When Hf₃Fe (Cmcm) ((001) biaxial strain, ε∥ = +3%, ε⊥ = 0) is calculated with CHGNet 0.3.0 (machine-learned potential) (remark: doubtful: it relaxed to a cell whose proportions differ from the given one's by over 8%), the energy relative to the unstrained structure is 19.15 meV per atom and the mean in-plane stress (negative in compression) is 5.013 GPa. When RbBiSTe (R3m) is calculated with DFT (LDA), the VRH shear modulus G is 20.83 GPa, the Young's modulus (Voigt–Reuss–Hill average) is 53.12 GPa, the c11 is 69.07 GPa, the c12 is 21.99 GPa and the c13 is 27.80 GPa. We ran DFT-PBEsol on Ir₂CoAl₄ (P4/mmm) (in the Cu₂CoAl₄ lattice) and found that its net magnetization is 0.04 μB per atom. When MnCoGe (P6₃/mmc) is calculated with DFT-r2SCAN, the net magnetization is 1.36 μB per atom. When MnCoGe (P63/mmc) is measured, the saturation moment per atom is 0.92 μB (Ni2In type). When NbAgSi₂ (P4/nmm) is calculated with DFT (LDA), the computed Eg is 0.00 eV. We ran r2SCAN+rVV10 on MnIrPt6 (I4/mmm) and found that its electronic density of states near the Fermi level (within about 0.4 eV) is 0.983 states/eV per atom and its largest local magnetic moment (spin contribution) is 4.271 Bohr magnetons. We ran DFT-PBEsol on Lu₄FeZn₃ (P4/mmm) (in the Sc₄FeZn₃ lattice) and found that its bulk modulus K is 129 GPa. We ran DFT-HSE06 on Na₂SrBe₂F₈ (R3̄m) and found that its density ρ is 3.307 g/cm3, its ⟨dNN⟩ is 1.741 Å, its lattice parameter a is 5.298 Å, its cell parameter along the c axis is 18.82 Å and its ⟨dNN⟩ (Na site, 10-fold coordination) is 2.606 Å. When CS₂ (P4₂/mnm) is calculated with rVV10, the VRH shear modulus G is 1.79 GPa, the Young's modulus (Voigt–Reuss–Hill average) is 4.97 GPa, the c11 is 7.87 GPa, the c12 is 7.40 GPa and the c13 is 6.75 GPa. When HfRhSn (Pnma) is calculated with DFT-r2SCAN, the volume per atom is 19.1 Å³ per atom. We ran DFT-r2SCAN on Ba3SrNb2O9 (P-3m1) (+6.75% shear strain between [0001] and [11-20]) (remark: doubtful) and found that its electron effective mass m* is 0.86 m₀. When V2P (I4/mcm) is calculated with LAK, the electronic density of states near the Fermi level (within about 0.2 eV) is 0.804 states/eV per atom. When Al2B2NAs3 (Amm2) (on the lattice of Ga2B2NAs3) is calculated with DFT-HSE06, the computed Eg is 0.00 eV. We ran r2SCAN+rVV10 on LaGeTe₃ (P3̄1m) (in the LaSiTe₃ lattice) and found that its computed Eg^dir is 1.134 eV. When HfTi₂C₂ (P3m1) (at p = 10 GPa) is calculated with DFT-r2SCAN, the change in cell volume is -5.870 %. When GeSi₆C₆Sn (R3m) is calculated with DFT-r2SCAN, the electronic density of states near the Fermi level (within about 0.4 eV) is 0.092 states/eV per atom. We ran SCAN0 on n-butane (C₄H₁₀) ((001) plane strained biaxially by -3.6%) and found that its computed Eg^dir is 9.515 eV. When RuCuO₃ (R3̄) is calculated with DFT-r2SCAN (remark: doubtful: it includes the strain energy of another functional's geometry), the enthalpy of formation is -0.86 eV per atom. When CsHgZnSe₂ (Cmme) is calculated with DFT-PBEsol, the enthalpy of formation is -0.58 eV per atom. We ran DFT-r2SCAN on EuNi₂In₂ (C2/m) and found that its wavenumber of the lowest-lying optical phonon at the Brillouin zone centre (negative if imaginary) is 78.05 cm⁻¹. When PtCu₆In (P6̄m2) is calculated with PET-OMat-S (machine-learned potential), the enthalpy of formation is -0.05 eV per atom. When KSnAs (P63mc) (on the lattice of KSnSb) is calculated with WC, the computed Eg is 0.17 eV. In the lab, unstrained KSnAs (P63mc) shows a band gap of 0.65 eV (powder, diffuse reflectance). When Cu₄ZrS₄ (I4̄2m) is calculated with OFR2, the enthalpy of formation is -0.66 eV per atom. When HfSn2S2Se4 (P3m1) is calculated with rev-vdW-DF2 (remark: without LO-TO splitting), the maximum zone-center phonon frequency (no LO-TO splitting) is 310 cm⁻¹. We ran DFT-r2SCAN on La₅TlSe₄ (I4/m) and found that its electronic density of states near the Fermi level (within about 0.2 eV) is 0.454 states/eV per atom. When LaTiO3 (P63/mmc) is calculated with SevenNet-0 (machine-learned potential), the volume per atom is 14.6 Å³ per atom. Measurements on LaTiO3 (Pm-3m) find a volume of 12.05 Å³/atom (diffraction). When Al5BNP3As2 (Pm) (+2% biaxial strain in the (100) plane) is calculated with DFT-HSE06, the computed Eg^dir is 0.755 eV, the energy relative to the unstrained structure is 8.600 meV per atom and the mean in-plane stress (negative in compression) is 3.841 GPa. We ran DFT-PBEsol on Rh₄NiCu (P3m1) (uniaxially strained by -1.6% along [0001]) and found that its mean strain normal to the load axis is 0.477 %. We ran PET-OMat-S (machine-learned potential) on CsSrCO₃F (P6̄m2) ((112̄0) plane strained biaxially by -1%) and found that its energy relative to the unstrained structure is 0.897 meV per atom and its mean in-plane stress (negative in compression) is -0.813 GPa. When C₆F₂N₄S₂ (P2₁/c) (at p = 6 GPa) is calculated with rVV10, the electron effective mass m* is 1.04 m₀. We ran DFT-HSE06 on La3Cd4 (Immm) and found that its computed Eg is 0.00 eV. When GeZrTi₂O₈ (P422) is calculated with SevenNet-l3i5 (machine-learned potential), the volume per atom is 10.2 Å³ per atom.